## PbSnSeS (space group C2/m, #12)
MACE-MPA-0 (machine-learned potential) results
shear modulus (Hill average): 21.35 GPa
Young's modulus (Hill average): 55.80 GPa
highest zone-centre vibration of the computed cell: 186.6 cm⁻¹
Poisson's ratio (Hill average): 0.307
longitudinal speed of sound in a polycrystal: 3.413 km/s
transverse speed of sound in a polycrystal: 1.801 km/s

## IrRhPt₄Al₆ (space group I4/mmm, #139)
PET-OMat-S (machine-learned potential) results
shear modulus (Hill average): 52.37 GPa
Young's modulus (Hill average): 141.3 GPa
elastic constant C11: 248.3 GPa
elastic constant C12: 112.1 GPa
elastic constant C13: 140.0 GPa
elastic constant C33: 159.4 GPa

## CaSO4 (space group Pmn21)
PBEsol results
shear modulus (Hill average): 26.35 GPa
Young's modulus (Hill average): 68.29 GPa
Poisson's ratio (Hill average): 0.296
longitudinal speed of sound in a polycrystal: 5.540 km/s
transverse speed of sound in a polycrystal: 2.984 km/s
measured: CaSO4 (Cmcm): transverse speed of sound 3.145 km/s (295 K, Voigt-Reuss-Hill average of measured elastic constants); CaSO4 (anhydrite, Cmcm): shear modulus 29.1 GPa (isotropic polycrystalline average), Young's modulus 87 GPa, Poisson's ratio 0.28, longitudinal speed of sound 6.09 km/s (polycrystal, pore-free evaporite rock, mean value)

## La₂PdGa (space group P4/mmm, #123)
PET-OMat-S (machine-learned potential) results
shear modulus (Hill average): 19.92 GPa
Young's modulus (Hill average): 53.59 GPa
elastic constant C11: 87.81 GPa
elastic constant C12: 48.75 GPa
elastic constant C13: 42.85 GPa
elastic constant C33: 77.19 GPa

## Pt₃Sn₂Pb (space group R32, #155)
PET-OMat-S (machine-learned potential) results
shear modulus (Hill average): 28.24 GPa
Young's modulus (Hill average): 77.65 GPa
elastic constant C11: 122.5 GPa
elastic constant C12: 96.76 GPa
elastic constant C13: 68.05 GPa
elastic constant C33: 238.7 GPa

## PdAs₂ (space group C2/c, #15)
PBEsol results
shear modulus (Hill average): 43.13 GPa
Young's modulus (Hill average): 111.5 GPa
Poisson's ratio (Hill average): 0.293
longitudinal speed of sound in a polycrystal: 4.478 km/s
transverse speed of sound in a polycrystal: 2.424 km/s

## Ti₂CoAl₈ (space group P4/mmm, #123)
MACE-MPA-0 (machine-learned potential) results
shear modulus (Hill average): 71.87 GPa
Young's modulus (Hill average): 178.8 GPa
elastic constant C11: 195.4 GPa
elastic constant C12: 69.90 GPa
elastic constant C13: 78.82 GPa
elastic constant C33: 202.3 GPa

## SiSbH (space group R3m, #160)
rev-vdW-DF2 results
shear modulus (Hill average): 14.95 GPa
Young's modulus (Hill average): 35.79 GPa
elastic constant C11: 88.96 GPa
elastic constant C12: 19.29 GPa
elastic constant C13: 10.02 GPa

## WMo2Ru5 (space group Fmm2)
PET-OMAD-S (machine-learned potential) results
shear modulus (Hill average): 123.7 GPa
Young's modulus (Hill average): 326.1 GPa
Poisson's ratio (Hill average): 0.319
longitudinal speed of sound in a polycrystal: 5.981 km/s
transverse speed of sound in a polycrystal: 3.087 km/s
elastic Debye temperature: 426.0 K

## GeAlSbSe (space group P3m1, #156)
SevenNet-l3i5+D3(BJ) (machine-learned potential) results
shear modulus (Hill average): 10.51 GPa
Young's modulus (Hill average): 25.91 GPa
elastic constant C11: 60.47 GPa
elastic constant C12: 27.11 GPa
elastic constant C13: 5.64 GPa
elastic constant C33: 9.66 GPa

## Sb₂S₂Se (space group R3̄m, #166)
rev-vdW-DF2 results
shear modulus (Hill average): 25.12 GPa
Young's modulus (Hill average): 62.20 GPa
elastic constant C11: 92.13 GPa
elastic constant C12: 28.74 GPa
elastic constant C13: 23.89 GPa

## NaGeSb (space group P6₃mc, #186)
PET-OMat-S (machine-learned potential) results
shear modulus (Hill average): 15.12 GPa
Young's modulus (Hill average): 38.36 GPa
elastic constant C11: 62.12 GPa
elastic constant C12: 16.36 GPa
elastic constant C13: 14.35 GPa
elastic constant C33: 40.01 GPa

## Cu₂Sn₂AsBiSb₂ (space group C2, #5)
PET-MAD-S 1.6 (machine-learned potential) results
shear modulus (Hill average): 14.60 GPa
Young's modulus (Hill average): 39.92 GPa
Poisson's ratio (Hill average): 0.367
longitudinal speed of sound in a polycrystal: 3.252 km/s
transverse speed of sound in a polycrystal: 1.489 km/s
elastic Debye temperature: 164.3 K

## ordered SrLaAgSe₀.₅S₂.₅ (space group Cm, #8)
PBEsol results
shear modulus (Hill average): 24.84 GPa
Young's modulus (Hill average): 64.51 GPa
highest zone-centre vibration of the computed cell: 294.3 cm⁻¹
energy of mixing from SrLaAgSe3 and SrLaAgS3 in the C2/m structure: 11.04 meV/atom
Poisson's ratio (Hill average): 0.298
longitudinal speed of sound in a polycrystal: 4.112 km/s

## YCuHfS₄ (space group Imma, #74)
PBEsol results
shear modulus (Hill average): 34.22 GPa
Young's modulus (Hill average): 90.02 GPa
Poisson's ratio (Hill average): 0.316
longitudinal speed of sound in a polycrystal: 4.919 km/s
transverse speed of sound in a polycrystal: 2.554 km/s
elastic Debye temperature: 309.6 K

## ZnGeO₃ ilmenite
PBEsol results
shear modulus (Hill average): 55.95 GPa
Young's modulus (Hill average): 152.5 GPa
elastic constant C11: 356.2 GPa
elastic constant C12: 160.9 GPa
elastic constant C13: 101.4 GPa
elastic constant C33: 264.3 GPa

## RuCuAl₄ (space group P4/mcc, #124)
PET-MAD-S 1.6 (machine-learned potential) results
remark: doubtful
shear modulus (Hill average): 62.86 GPa
Young's modulus (Hill average): 159.5 GPa
elastic constant C11: 181.8 GPa
elastic constant C12: 85.25 GPa
elastic constant C13: 60.48 GPa
elastic constant C33: 263.4 GPa

## Ba₂HfS₂Te₂ (space group I4/mmm, #139)
PET-OMat-S (machine-learned potential) results
shear modulus (Hill average): 22.56 GPa
Young's modulus (Hill average): 57.69 GPa
elastic constant C11: 100.3 GPa
elastic constant C12: 35.49 GPa
elastic constant C13: 16.49 GPa
elastic constant C33: 66.59 GPa

## Ga₃Al₂P₃N₂ (space group R3m, #160)
PBEsol results
shear modulus (Hill average): 53.31 GPa
Young's modulus (Hill average): 136.9 GPa
elastic constant C11: 176.1 GPa
elastic constant C12: 68.34 GPa
elastic constant C13: 57.17 GPa
elastic constant C33: 240.3 GPa

## Sc₄PN₃ (space group Pm3̄m, #221)
HSE06 results
shear modulus (Hill average): 128.6 GPa
Young's modulus (Hill average): 305.6 GPa
highest zone-centre vibration of the computed cell: 544.7 cm⁻¹
Poisson's ratio (Hill average): 0.188
longitudinal speed of sound in a polycrystal: 9.196 km/s
transverse speed of sound in a polycrystal: 5.699 km/s

## CaLaZnSbO₆ (space group Cm, #8)
PBEsol results
shear modulus (Hill average): 49.06 GPa
Young's modulus (Hill average): 132.2 GPa
Poisson's ratio (Hill average): 0.347
longitudinal speed of sound in a polycrystal: 5.815 km/s
transverse speed of sound in a polycrystal: 2.813 km/s

## KLi₂P (space group R3m, #160)
PBEsol results
shear modulus (Hill average): 12.74 GPa
Young's modulus (Hill average): 32.44 GPa
elastic constant C11: 74.54 GPa
elastic constant C12: 11.72 GPa
elastic constant C13: 0.58 GPa

## BaIrRhB2 (space group I-4m2)
PET-OMat-S (machine-learned potential) results
shear modulus (Hill average): 55.50 GPa
Young's modulus (Hill average): 139.6 GPa
elastic constant C11: 263.5 GPa
elastic constant C12: 100.4 GPa
elastic constant C13: 26.10 GPa
elastic constant C33: 122.5 GPa

## TiTa₂W₃ (space group Amm2, #38)
EAM (force field) results
shear modulus (Hill average): 95.93 GPa
Young's modulus (Hill average): 250.5 GPa
Poisson's ratio (Hill average): 0.306
longitudinal speed of sound in a polycrystal: 4.649 km/s
transverse speed of sound in a polycrystal: 2.459 km/s
elastic Debye temperature: 319.7 K

## Mg₄PtCu (space group I422, #97)
PET-OMat-S (machine-learned potential) results
shear modulus (Hill average): 27.20 GPa
Young's modulus (Hill average): 71.63 GPa
elastic constant C11: 90.41 GPa
elastic constant C12: 70.63 GPa
elastic constant C13: 35.97 GPa
elastic constant C33: 120.5 GPa

## BaB2GeO6 (space group R-3)
MACE-MPA-0 (machine-learned potential) results
shear modulus (Hill average): 49.60 GPa
Young's modulus (Hill average): 128.6 GPa
elastic constant C11: 256.8 GPa
elastic constant C12: 71.90 GPa
elastic constant C13: 72.85 GPa
elastic constant C33: 100.2 GPa

## CaRhCoP₂ (space group I4̄m2, #119)
MACE-MPA-0 (machine-learned potential) results
shear modulus (Hill average): 60.60 GPa
Young's modulus (Hill average): 152.9 GPa
elastic constant C11: 212.3 GPa
elastic constant C12: 66.73 GPa
elastic constant C13: 70.37 GPa
elastic constant C33: 139.9 GPa

## Cs₂TiIBr₄Cl (space group I4mm, #107)
PET-OMAD-S+D3(BJ) (machine-learned potential) results
shear modulus (Hill average): 9.74 GPa
Young's modulus (Hill average): 24.57 GPa
highest zone-centre vibration of the computed cell: 316.3 cm⁻¹
energy of mixing from Cs2TiBr4Cl2 and Cs2TiI2Br4 in the I4/mmm structure: 6.306 meV/atom
Poisson's ratio (Hill average): 0.261
longitudinal speed of sound in a polycrystal: 2.528 km/s

## YMoO₄ (space group C2/c, #15)
MACE-MPA-0 (machine-learned potential) results
shear modulus (Hill average): 56.55 GPa
Young's modulus (Hill average): 150.0 GPa
highest zone-centre vibration of the computed cell: 718.5 cm⁻¹
Poisson's ratio (Hill average): 0.326
longitudinal speed of sound in a polycrystal: 6.361 km/s
transverse speed of sound in a polycrystal: 3.230 km/s

## Au2InAg2Sb (space group P-4m2)
PET-OMAD-S (machine-learned potential) results
shear modulus (Hill average): 7.48 GPa
Young's modulus (Hill average): 21.81 GPa
elastic constant C11: 90.36 GPa
elastic constant C12: 82.25 GPa
elastic constant C13: 80.89 GPa
elastic constant C33: 102.0 GPa

## ordered Ta₁.₅Nb₀.₅VC₃ (space group P4mm, #99)
PET-OMat-S (machine-learned potential) results
shear modulus (Hill average): 176.6 GPa
Young's modulus (Hill average): 442.8 GPa
elastic constant C11: 533.9 GPa
elastic constant C12: 228.7 GPa
elastic constant C13: 144.6 GPa
elastic constant C33: 594.5 GPa

## Ba2PI (space group R3m)
PET-OMAD-S (machine-learned potential) results
shear modulus (Hill average): 11.75 GPa
Young's modulus (Hill average): 30.31 GPa
elastic constant C11: 39.10 GPa
elastic constant C12: 15.62 GPa
elastic constant C13: 15.83 GPa
elastic constant C33: 43.77 GPa